Computed values

Task: estimate the r²SCAN result for the (110) Ga<sub>2</sub>GeTe surface in I-42d, tetragonal (remark: on (110), nearest to Ga and Ge).
Answer: r²SCAN barrier height E<sub>b</sub> for dissociative chemisorption of gaseous H<sub>2</sub> 0.809 eV and E<sub>TS</sub>(H<sub>2</sub> dissociation, r²SCAN) 0.81 eV

Task: estimate the r²SCAN+rVV10 result for SrMg<sub>5</sub> in P6/mmm, hexagonal (spin polarisation off).
Answer: ΔH<sub>f</sub> -0.05 eV atom⁻¹

Task: estimate the r²SCAN result for the (213) Ba<sub>6</sub>RhPt<sub>2</sub> surface in Pnnm, orthorhombic.
Answer: surface energy σ 0.45 J/m²

Q: What does r²SCAN+rVV10 give for CuMg<sub>3</sub>Hg<sub>12</sub>S<sub>16</sub> in I-43m, cubic?
A: The volumetric mass density is 6.52 g/cm³, the decomposition energy (negative if stable) is 65 meV per atom, the energy of cohesion is 2.57 eV atom⁻¹ and the electronic DOS g(E<sub>F</sub>) is 0.29 per eV per atom.

Q: What does r²SCAN+rVV10 give for the (010) V<sub>6</sub>O<sub>11</sub> surface in P-1, triclinic?
A: The surface energy σ is 1.31 J/m².

Q: What does r²SCAN give for LaPr3Co8As8 in P4/mmm (remark: 4f moments left out; the magnetic order is undecided)?
A: The maximum local magnetic moment is 1.01 μ_B, the μ_0M_s is 0.00 T, the absolute value of the spin polarization at E<sub>F</sub> is 0.00 % and the energy of the lowest non-ferromagnetic order relative to the ferromagnetic state is -3 meV per magnetic atom.

Task: estimate the r²SCAN result for the (111) surface of GeSe2 in Fdd2 (remark: perhaps lowered by a distortion).
Answer: surface energy σ 0.19 J/m²

Task: estimate the HSE06 result for SrAgP in P63/mmc.
Answer: average volume per atom 23.4 Å³/atom
Measurements on it find a volume of 23.09 Å³/atom (diffraction).

Q: What does r²SCAN give for Pt4Cu3Al in I4/mmm?
A: The modulus of rigidity is 69 GPa and the Young's modulus E is 186 GPa.

Task: estimate the r²SCAN+U+rVV10 result for the (103) Ca<sub>2</sub>MnF<sub>6</sub> surface in I4/mmm, tetragonal.
Answer: semilocal IP 6.91 eV and electron affinity (semilocal DFT) 1.69 eV

Q: What does G0W0@r²SCAN (with r²SCAN's spin-orbit coupling added) give for MgBeSe<sub>2</sub> in I-42d, tetragonal?
A: The calculated E<sub>g</sub>^dir (G0W0+SOC) is 4.43 eV and the calculated G0W0+SOC direct–fundamental gap difference is 0.00 eV.

Task: estimate the the study of adsorption in HSE06+D4 (starting from r²SCAN+rVV10's structures) result for the (010) ordered Bi<sub>2</sub>Te<sub>2.5</sub>S<sub>0.5</sub> surface in Cm, monoclinic.
Answer: adsorption energy E<sub>ads</sub> of CO calculated using HSE06 with the D4 dispersion correction -0.26 eV

Task: estimate the r²SCAN result for BaTe<sub>2</sub>O<sub>6</sub> in Cmcm, orthorhombic.
Answer: ΔH<sub>f</sub> -1.71 eV atom⁻¹

Q: What does r²SCAN0 give for Ba<sub>23</sub>Sr<sub>8</sub>ScO<sub>32</sub> in P4/mmm, tetragonal?
A: The net magnetization is 0.00 Bohr magnetons per atom.

Task: estimate the r²SCAN+U result for BaSr<sub>15</sub>Cu<sub>8</sub>O<sub>24</sub> in C2, monoclinic.
Answer: volumetric mass density 5.53 g/cm³ and decomposition energy (negative if stable) 4 meV per atom

Task: estimate the r²SCAN result for the (102) CdIn<sub>2</sub>GeAs<sub>4</sub> surface in I-42m, tetragonal (remark: on (102), N next to Ge, H to As).
Answer: activation barrier E<sub>a</sub> for NH<sub>3</sub>(ads) dissociation calculated with the r2SCAN functional 1.22 eV, r²SCAN barrier height E<sub>b</sub> for dissociative chemisorption of gaseous NH<sub>3</sub> 0.13 eV, r2SCAN dissociative adsorption energy of NH<sub>3</sub> (adjacent fragments) -0.51 eV and E<sub>TS</sub>(NH<sub>3</sub> dissociation, r²SCAN) 0.132 eV

Q: What does r²SCANh give for CuMn6(P3O10)(P2O7)2 in P21/m?
A: The calculated direct band gap is 4.40 eV, the volumetric mass density is 3.62 g/cm³ and the decomposition energy (negative if stable) is 19 meV per atom.

Task: estimate the an optimally tuned hybrid (PBE-based) result for AlAsO4 in I-4.
Answer: tuned short-range Hartree–Fock exchange fraction 35.3 % and second central moment of the Wannier function used in the tuning procedure 1.40 Å²

Q: What does PBEsol give for a dilute Bi solute in YZrN<sub>2</sub> in R-3m, rhombohedral?
A: The dissolution energy of bismuth is 3.48 eV, the enthalpy of solution of Bi at saturation is 3.48 eV and the relaxation volume of the Bi solute is 4.4 Å³.

Q: What does DD-r²SCANH give for K3ScV2O8 in P-3m1?
A: The smallest vertical gap relative to the band gap E<sub>g</sub>, both from DD-r2SCANH is 0.08 eV.

Q: What does r²SCAN+U give for Y7Ni4SbF32 in Cm?
A: The volumetric mass density is 4.60 g/cm³ and the decomposition energy (negative if stable) is 52 meV per atom.

Task: estimate the r²SCAN result for the (10-12) surface of HfZr3N4 in P-3m1.
Answer: surface energy σ 2.10 J/m²

Task: estimate the r²SCAN+rVV10 result for (NO<sub>2</sub>)<sub>8</sub>Pd(AsF<sub>6</sub>)<sub>7</sub>F<sub>6</sub> in P-1, triclinic.
Answer: average volume per atom 12.0 Å³/atom

Task: estimate the r²SCAN+U result for CuCrF<sub>6</sub> in R-3, rhombohedral.
Answer: elongation of the Wulff shape 1.12, particle flatness (Wulff model) 1, fraction of the Wulff shape covered by the predominant {hkl} family 96 %, average surface energy γ<sub>avg</sub> of the Wulff particle 0.42 J/m², nanoparticle formation energy (size 5 nm) -2.337 eV atom⁻¹ and sphericity of the Wulff shape 0.82

Q: What does r²SCAN give for Mg<sub>2</sub>Co<sub>5</sub>B<sub>4</sub> in Pbam, orthorhombic?
A: The ΔH<sub>f</sub> is -0.19 eV atom⁻¹.

Q: What does r²SCAN give for a magnesium interstitial in IrB in P-6m2, hexagonal?
A: The intercalation voltage for one added Mg atom is -0.72 V, the change in cell volume induced by one extra magnesium atom is 23.0 Å³ and the change in the cell's net magnetic moment due to a single magnesium interstitial is 0.00 μ_B.

Q: What does r²SCAN give for Hf<sub>7</sub>Zr<sub>8</sub>ReO<sub>32</sub> in I-42m, tetragonal?
A: The volumetric mass density is 8.35 g/cm³, the decomposition energy (negative if stable) is 80 meV per atom and the energy of cohesion is 7.48 eV atom⁻¹.

Task: estimate the r²SCAN result for the (101) Zr<sub>8</sub>C<sub>2</sub>N<sub>3</sub> surface in C2/m, monoclinic.
Answer: surface energy σ 2.10 J/m²

Task: estimate the r²SCAN result for AgTaN<sub>2</sub> in I-42d, tetragonal.
Answer: static relative permittivity 13.1

Q: What does r²SCAN give for a lithium interstitial in Zn<sub>2</sub>SiO<sub>4</sub> in Pbca, orthorhombic?
A: The change in cell volume induced by one extra lithium atom is 11.7 Å³ and the change in the cell's net magnetic moment due to a single lithium interstitial is 0.00 μ_B.

Q: What does HSE06 give for Bi<sub>2</sub>(SO<sub>4</sub>)<sub>3</sub> in C2/c, monoclinic?
A: The calculated band gap E<sub>g</sub> is 6.02 eV.

Task: estimate the HSE06 result for ordered AlAs<sub>0.25</sub>P<sub>0.75</sub> in Amm2, orthorhombic.
Answer: calculated direct band gap 2.11 eV and bandgap calculated with spin–orbit coupling (SOC) 1.96 eV